DFT results

formula, symmetry, system, method, remark, theoretical VBM–CBM gap [eV], observed
rock-salt indium monotelluride, -, -, DFT-LDA, -, 0.00, "InTe (I4/mcm): band gap = 0.22 eV (polycrystal, optical absorption)"
Sr2MgZn, "P4/mmm, #123", [100]–[001] shear strain: +2.25%, HISS, -, 0.00, -
BaSrPt2Ga2Sn4, "Amm2, #38", -, HSE12s, -, 0.00, -
In2NAs, "P-4m2, #115", -, SCAN, -, 0.00, -
PbSn2Se3, "C2/m, #12", -, MS-PBEl, -, 0.00, -
anti-ReO3 copper nitride, -, -1.5% axial strain in the [111] direction, AM05, -, 0.00, "unstrained Cu3N (anti-ReO3, Pm-3m): optical gap = 1.92 eV (UV-vis absorption)"
WV3S6Te2, "P3m1, #156", -, r²SCAN+rVV10, -, 0.00, -
Mg4MnSe2Te3, "Imm2, #44", -, HSE06 hybrid DFT, not the ground state, 2.44, -